Simulation summary

| crystal | space group | case | observed | theory | remark | top optical phonon [cm⁻¹] |
|---|---|---|---|---|---|---|
| Cd1 S1 Se1 Zn1 | P3m1, No. 156 | - | - | Stillinger-Weber (force field) | without LO-TO splitting | 425 |
| galena (PbS) | Fm-3m | -1% biaxial strain in the (001) plane | unstrained PbS (Fm-3m): highest zone-centre phonon 65.04 cm⁻¹ (300 K, zone-centre TO phonon) | DFT (PBE) | without LO-TO splitting | 72 |
| cinnabar (mercury sulfide) | - | under biaxial strain of -1% in the (0001) plane | unstrained HgS (cinnabar, P3121): highest zone-centre phonon 347.6 cm⁻¹ (powder, Raman spectroscopy) | PET-OMat-S+D3(BJ) (machine-learned potential) | without LO-TO splitting | 319 |
| wurtzite AlN | P63mc | -1.6% uniaxial strain along [0001] | AlN (F-43m): highest zone-centre phonon 646 cm⁻¹ (film, infrared spectroscopic ellipsometry) | PBEsol+D3 | without LO-TO splitting | 742 |
| Mg1 O1 P4 Sc4 | P-43m, No. 215 | - | - | MACE-MPA-0 (machine-learned potential) | without LO-TO splitting | 504 |
| Cd1 Se1 Te1 Zn1 | P3m1, No. 156 | - | - | DFT (PBEsol) | without LO-TO splitting | 206 |
| Al1 As3 Ga2 | Imm2, No. 44 | under biaxial strain of +1.6% in the (001) plane | - | GFN1-xTB (tight binding) | without LO-TO splitting | 313 |
| wurtzite magnesium sulfide | - | - | MgS (Fm-3m): highest zone-centre phonon 240 cm⁻¹ (infrared spectroscopy) | DFT (PBE) | without LO-TO splitting | 328 |
| PZT 50/50 (Pb2ZrTiO6) | Cm, No. 8 | - | - | DFT (r2SCAN) | without LO-TO splitting | 718 |
| In2SeS | R3m | -1.5% uniaxial strain along [0001] | - | PBE+D3(BJ) | without LO-TO splitting | 260 |
| LiGa2 | Fm-3m | on the lattice of AuGa2 | - | PET-OMAD-S (machine-learned potential) | without LO-TO splitting | 357 |
| Co4HfZrSi4 | C2/m | - | - | MACE-MPA-0 (machine-learned potential) | without LO-TO splitting | 470 |
| CsCl-type AuLi | Pm-3m | - | - | DFT (PBE) | without LO-TO splitting | 320 |
| Al1 As1 In1 Sb1 | P3m1, No. 156 | uniaxial strain ε = -0.5% along [11-20] | - | DFT (PBEsol) | without LO-TO splitting | 296 |
| hexagonal diamond silicon | P63/mmc, No. 194 | - | highest zone-centre phonon 516 cm⁻¹ (4-layer polytype, powder, Raman at room temperature) | Tersoff (force field) | without LO-TO splitting | 536 |
| O2 Sn1 Zn1 | P4mm, No. 99 | - | - | PBE+D3 | without LO-TO splitting | 521 |
| W2MoSi6 | C222 | -0.5% uniaxial strain along [001] | - | MACE-MPA-0 (machine-learned potential) | without LO-TO splitting | 438 |
| As3 Ga4 P1 | P-43m, No. 215 | keeping the In4As3P lattice | - | PET-OMat-S+D3(BJ) (machine-learned potential) | without LO-TO splitting | 245 |
| Si7 Sn1 | P-43m, No. 215 | under biaxial strain of +1% in the (001) plane | - | DFT (PBE) | without LO-TO splitting | 465 |
| Hf1 N4 Ti2 Zr1 | Pmmm, No. 47 | under biaxial strain of -0.8% in the (010) plane | - | MACE-MPA-0 (machine-learned potential) | without LO-TO splitting | 606 |
| Ag6 Mg1 P4 | P-6m2, No. 187 | - | - | MACE-MPA-0 (machine-learned potential) | without LO-TO splitting | 227 |
| Ba1 Ge2 Mg1 O8 Sr2 | P-3m1, No. 164 | keeping the BaSr2MgSi2O8 lattice | - | rigid-ion Morse (force field) | without LO-TO splitting | 978 |
| Br2 F1 Na1 | P4/mmm, No. 123 | - | - | WC | without LO-TO splitting | 280 |
| B1 Co1 Ni1 | Fmmm, No. 69 | - | - | MACE-MPA-0 (machine-learned potential) | without LO-TO splitting | 511 |